Calculated properties

Calculations on AlCuNiNb in P6_3mc, No. 186 with GGA-PBEsol yield a resistivity ρ at 300 K of 69 μΩ-cm.

Calculations on Cu2RhBa in R3m, No. 160 with GGA-PBEsol yield a resistivity ρ at 300 K of 13 μΩ-cm.

With r²SCAN, we obtain for InAgLaSr in F-43m, No. 216 a resistivity ρ at 300 K of 49 μΩ-cm.

In the lab, unstrained CoPdO2 (delafossite, R-3m) shows a resistivity of 2.6 μΩ cm (in the basal plane, 300 K, transport). With GGA-PBEsol, we obtain for CoPdO2 delafossite (+1.2% [11-20]/[1-100] shear strain) a resistivity ρ at 300 K of 4 μΩ-cm.

With GGA-PBEsol, we obtain for SrCaCd2 in Amm2 a resistivity ρ at 300 K of 34 μΩ-cm.

Calculations on Si3C in P-4m2, No. 115 ((001) plane strained biaxially by +1.6%, remaining dimensions unchanged) with GGA-PBEsol (remark: doubtful) yield a resistivity ρ at 300 K of 54 μΩ-cm.

Calculations on Mg6InAl in Amm2 with GGA-PBEsol yield a resistivity ρ at 300 K of 8 μΩ-cm.

With GGA-PBEsol, we obtain for ScHfB4 in P6/mmm, No. 191 (superlattice with 1/1 periodicity) a resistivity ρ at 300 K of 7 μΩ-cm.

Calculations on AlMo2VC2 in P6_3/mmc, No. 194 with GGA-PBEsol yield a resistivity ρ at 300 K of 28 μΩ-cm.

With GGA-PBEsol, we obtain for PtAgCu2 in P4mm (on the lattice of NiAgCu2) (remark: doubtful) a resistivity ρ at 300 K of 3 μΩ-cm.

With GGA-PBEsol, we obtain for GaMoHfC in P-3m1, No. 164 a resistivity ρ at 300 K of 32 μΩ-cm.

Calculations on copper germanide in I4/mmm, No. 139 with r²SCAN yield a resistivity ρ at 300 K of 7 μΩ-cm.

With r²SCAN, we obtain for WNb in P42/mmc (on the lattice of WMo) a resistivity ρ at 300 K of 44 μΩ-cm.

With GGA-PBEsol, we obtain for TaTiC2 in Pmmn a resistivity ρ at 300 K of 14 μΩ-cm.

Calculations on Ga2Cu2ZrSc in P-6m2, No. 187 with r²SCAN yield a resistivity ρ at 300 K of 89 μΩ-cm.

Calculations on Cu6PdRh in P4/mmm, No. 123 with GGA-PBEsol yield a resistivity ρ at 300 K of 7 μΩ-cm.

Calculations on AgZn2Nb in P4/mmm, No. 123 (using the NbAu2Ag cell parameters) with r²SCAN yield a resistivity ρ at 300 K of 22 μΩ-cm.

Calculations on WRu2Zn in Fm-3m with GGA-PBEsol yield a resistivity ρ at 300 K of 20 μΩ-cm.

With GGA-PBEsol, we obtain for GaZnCuTi in Pmmm, No. 47 (using the TiAuZnGa cell parameters) a resistivity ρ at 300 K of 30 μΩ-cm.

With GGA-PBEsol, we obtain for VZrHfN3 in P6_3mc, No. 186 a resistivity ρ at 300 K of 46 μΩ-cm.

Calculations on CdSr2Si in Amm2, No. 38 with r²SCAN (remark: doubtful) yield a resistivity ρ at 300 K of 99 μΩ-cm.

Calculations on CuNiRuTa in Pmmm, No. 47 with GGA-PBEsol yield a resistivity ρ at 300 K of 13 μΩ-cm.

Calculations on Mo2PtNi in Pmm2 with GGA-PBEsol yield a resistivity ρ at 300 K of 20 μΩ-cm.

Calculations on Al2GaHf in I4/mmm, No. 139 with GGA-PBEsol yield a resistivity ρ at 300 K of 10 μΩ-cm.

With GGA-PBEsol, we obtain for Co2MgB2 in I4/mmm, No. 139 a resistivity ρ at 300 K of 12 μΩ-cm.

Calculations on Mo3W5 in Im-3m, No. 229 with GGA-PBEsol yield a resistivity ρ at 300 K of 6 μΩ-cm.

With r²SCAN, we obtain for TaS in I41md a resistivity ρ at 300 K of 42 μΩ-cm.

Calculations on Y2CoCuC in P4/mmm with r²SCAN yield a resistivity ρ at 300 K of 17 μΩ-cm.

With r²SCAN, we obtain for YRhPt in Imma (on the lattice of LaRhPt) a resistivity ρ at 300 K of 52 μΩ-cm.

With r²SCAN, we obtain for Al4Pt2Rh in R-3m, No. 166 a resistivity ρ at 300 K of 5 μΩ-cm.

With GGA-PBEsol, we obtain for Zr3NbCN3 in Pmm2, No. 25 a resistivity ρ at 300 K of 25 μΩ-cm.

With GGA-PBEsol, we obtain for Rh3Ir in I4/mmm, No. 139 a resistivity ρ at 300 K of 6 μΩ-cm.